| formula | symmetry | method | formation energy [eV atom⁻¹] | measured |
|---|---|---|---|---|
| Co₉O₁₀ | P2 | r2SCAN+U | -1.1 | - |
| NiMgRb₂Cl₆ | P-3m1 | r2SCAN+rVV10 | -2.0 | - |
| SnCoRu₂ | Fm-3m | r²SCAN | 0.1 | - |
| Y₂CBr₂ | P3m1 | r2SCAN+rVV10 | -1.5 | - |
| Co₄Sr₃BaO₁₂ | Pmm2 | r2SCAN+U | -1.9 | - |
| Rh₃La₄Te₄ | Imm2 | PBE | -1.2 | - |
| Al₂CuO₄ spinel | - | r²SCAN | -2.5 | formation enthalpy -1824 kJ/mol (powder, DSC of the reaction with CO) |
| MnTl₂GeSe₄ | I-42m | r2SCAN+rVV10 | -0.6 | - |
| CrF₃ | Im-3 | r2SCAN+U | -3.0 | CrF3 (R-3c): formation enthalpy -1159 kJ/mol, or -3.003 eV/atom (298 K) |
| Pd₄Sr₂H | F-43m | r²SCAN | -0.6 | - |
| TiO₃H₂ | Cm | r2SCAN+rVV10 | -2.2 | - |
| scheelite CrErO₄ | - | r2SCAN+U | -2.8 | - |